Ga4B3P7 [R3m, no. 160]; LDA; electron band mass: 0.31 m_e
In3MgBa2 [Cm, no. 8]; N12; cell volume per atom: 31.8 Å^3/atom
Ag2Se [Cmcm, no. 63], with the lattice vectors of Ag2S; TASK; calculated bandgap: 1.55 eV; vs observed: unstrained Ag2Se (P212121): band gap = 0.2 eV (polycrystal)
Au2Ba [P6/mmm, no. 191]; LDA; cell volume per atom: 26.6 Å^3/atom; vs observed: volume = 27.44 Å³/atom (diffraction)
Cu2NbTiSi4 [P4mm, no. 99]; WC; cell volume per atom: 13.7 Å^3/atom
Rb2NaMgF6 [Fm-3m]; PBEsol (remark: without LO-TO splitting); highest Γ-point phonon frequency: 436 1/cm
SrNaAs [F-43m, no. 216]; PBEsol+D3; cell volume per atom: 29.9 Å^3/atom; vs observed: SrNaAs (P-62m): volume = 27.04 Å³/atom (diffraction)
InBa2O3F [P4/nmm, no. 129]; PBEsol; cell volume per atom: 17.0 Å^3/atom
Al3InP2Sb2 [R3m, no. 160]; PBEsol+D3(BJ)+SOC; formation energy from the elements: -0.15 eV atom⁻¹
Sn3GeC4 [Amm2]; PBEsol; cell volume per atom: 15.6 Å^3/atom
MgWSe4 [C2/c]; r2SCAN+rVV10; avg. 1NN shell distance (Se site): 2.508 angstrom
RhPI2 [P3m1, no. 156]; r2SCAN+D3(BJ); unit-cell edge length a: 3.751 angstrom; length of lattice vector c: 8.475 angstrom; crystal density: 6.234 g/cm3; mean nearest-neighbour (NN) spacing: 2.484 angstrom; mean nearest-neighbor distance d_NN(I): 2.597 angstrom
GaCs4I5 [I4, no. 79]; HSE06; calculated bandgap: 4.19 eV
SnZn3Te4 [I-42m, no. 121]; PET-OMat-S (machine-learned potential); minimum optical phonon frequency ω_min at the Γ point (imaginary modes negative): 34.40 1/cm
ordered ScSe0.5Te0.5 [P6_3/mmc, no. 194]; PBEsol; mean density of states in a window of roughly ±0.2 eV centred on E_F: 0.572 states/eV per atom; modulus of rigidity (Hill average): 44.56 GPa; VRH Young's modulus: 112.4 GPa; stiffness matrix element C11: 118.0 GPa; stiffness matrix element C12: 43.17 GPa; stiffness matrix element C13: 66.07 GPa
PtRu2 [R32, no. 155]; r2SCAN+D3(BJ)+SOC; mean density of states in a window of roughly ±0.2 eV centred on E_F: 1.059 states/eV per atom
ordered MoSi0.5Ge0.5 [Amm2, no. 38]; PBEsol; aggregate compressional wave velocity V_P: 6.415 km s⁻¹; polycrystalline transverse sound velocity: 3.479 km s⁻¹; Debye characteristic temperature from elastic data: 473.7 K
ordered BeCl1.5I0.5 [Cm, no. 8]; r2SCAN; calculated bandgap: 6.05 eV
orthorhombic-I ZrO2; HSE06; calculated bandgap: 5.41 eV; vs observed: ZrO2 (phase not stated): band gap = 5.8 eV (indirect)
MnCrCaP2 [I-4m2, no. 119], (100)-plane biaxial strain: +3%; PBEsol; length of lattice vector c: 10.36 angstrom; crystal density: 4.550 g/cm3; mean nearest-neighbour (NN) spacing: 2.420 angstrom; shortest Ca–neighbor distance in the first coordination shell: 3.031 angstrom; d_max from Ca to its first coordination shell: 3.295 angstrom; strain perpendicular to the (100) plane: -2.252 %
AgTlTe [P-6m2, no. 187]; PBEsol; stiffness matrix element C44: 10.94 GPa; Poisson's ratio (Voigt–Reuss–Hill average): 0.343; aggregate compressional wave velocity V_P: 2.538 km s⁻¹; polycrystalline transverse sound velocity: 1.240 km s⁻¹; Debye characteristic temperature from elastic data: 134.9 K
ordered LiTe0.75S0.25 [P1, no. 1]; r2SCAN+D3(BJ)-ATM (remark: doubtful: it includes the strain energy of another functional's geometry); formation energy from the elements: -0.89 eV atom⁻¹
Hg3As2Cl2 [P-1, no. 2]; LDA; cell volume per atom: 26.6 Å^3/atom
Cu2Zn3Y [Cmmm, no. 65]; PET-OMat-S (machine-learned potential) (remark: without LO-TO splitting); highest Γ-point phonon frequency: 240 1/cm
Pd4Te [P-421c]; PBEsol; cell volume per atom: 16.7 Å^3/atom
GaAl7Ca2O14 [P1, no. 1]; HSE06; calculated bandgap: 5.64 eV
NiRhMo2 [P4/mmm, no. 123]; r2SCAN; bulk resistivity at room temperature: 16.4 uOhm cm
HgNa2Br3Cl [Cm, no. 8]; HSE06; formation energy from the elements: -1.26 eV atom⁻¹
Ga6PAs4Sb [P3m1]; LDA; cell volume per atom: 23.0 Å^3/atom
Al2InNP2 [I-4m2, no. 119], -1.5% uniaxial deformation along [001]; r2SCAN; average transverse strain: 0.473 %
A15 AlV3; HSE06 (remark: doubtful); cell volume per atom: 13.5 Å^3/atom
AlSiCN [P3m1], -2.4% biaxial strain in the (0001) plane; r2SCAN; cell volume per atom: 10.0 Å^3/atom